DFT results

| crystal | space group | observed | method | bulk modulus [GPa] |
|---|---|---|---|---|
| Tl3AsSe3 | R3m | - | DFT-PBEsol | 24 |
| fcc lead | - | bulk modulus 44.7 GPa (cubic, 300 K) | vdW-DF-cx | 47 |
| α-titanium silicon carbide | - | bulk modulus 206 GPa (MAX phase) | B3LYP | 188 |
| rocksalt strontium telluride | - | bulk modulus 40 GPa | revPBE | 30 |
| molybdenum borocarbide | Cmcm | - | revPBE+D3 | 344 |
| beta-brass (CuZn) | Pm-3m | bulk modulus 116.2 GPa (from measured elastic constants) | LAK | 120 |
| gamma-copper(I) iodide | F-43m | bulk modulus 35.5 GPa | DFT-PBE | 39 |
| rock-salt LiCl | Fm-3m | bulk modulus 31.5 GPa (NaCl type, mean cation polyhedral modulus, equals crystal's by symmetry) | PBEsol, Reuss's bound at 300 K, on the crystal relaxed again in that | 29 |
| lithium tetraborate | I41cd | - | vdW-DF-cx, Reuss's bound, as under hydrostatic pressure | 36 |
| rubidium titanyl phosphate | Pna21 | - | PBE0 | 88 |
| cubic rubidium borohydride | F-43m | RbBH4 (Fm-3m): bulk modulus 14.5 GPa | LAK | 17 |
| fcc nickel | - | bulk modulus 188 GPa (fcc, 0 K) | r2SCANh | 214 |